PtTe₂, 2D slab by revPBE => electron affinity 3.95 eV
CuPt-ordered InGaSb₂ by PET-MAD-S 1.6 (machine-learned potential) => energy relative to the Cm structure -224.2 meV/atom
orthorhombic Co₄Pt₃Pd (Pmmm), pressurized to 4 GPa by EAM (force field) => volume 12.7 Å³ per atom
LiAg2Al (P4/mmm), +1.5% biaxial strain in the (001) plane by DFT-PBE => lowest optical phonon at the zone centre (negative if imaginary) 78.98 cm⁻¹
fcc Ni by optB88-vdW => volume 10.8 Å³ per atom [experiment: volume = 10.94 Å³/atom (293 K, diffraction)]
trigonal CaMg₂PBi (P3m1) by DFT-PBEsol (remark: doubtful) => mean electron mass 0.36 electron masses
hexagonal Ni₄GeSi (P6̄m2) by DFT-PBE => lattice constant a 3.972 Å, lattice constant c 5.048 Å, density 8.079 g/cm³, mean distance to the nearest neighbour 2.354 Å
tetragonal GeS₂ (P4₂/nmc), under biaxial strain of -1.5% in the (001) plane by DFT (LDA) => volume 20.6 Å³ per atom [experiment: unstrained GeS2 (I-42d): volume = 22.88 Å³/atom (diffraction)]
hexagonal MoCoSi (P6̄2m), uniaxial [112̄0] strain of -0.75% by DFT-PBE => mean transverse strain 0.241 %
In4NP2Sb (P-4m2) by DFT-r2SCAN => lattice constant a 4.155 Å, lattice constant c 11.47 Å, density 5.512 g/cm³, mean distance to the nearest neighbour 2.478 Å, shortest distance from In to its first shell of neighbours 2.296 Å, longest distance from In to its first shell of neighbours 2.756 Å
wurtzite CdS (P63mc), at 1 GPa by PET-MAD-S 1.6 (machine-learned potential) => volume 25.0 Å³ per atom [experiment: CdS (P63mc) at ambient pressure: volume = 25.12 Å³/atom (diffraction)]
trigonal HgZnO₂ (P3m1) by RPBE => volume 15.7 Å³ per atom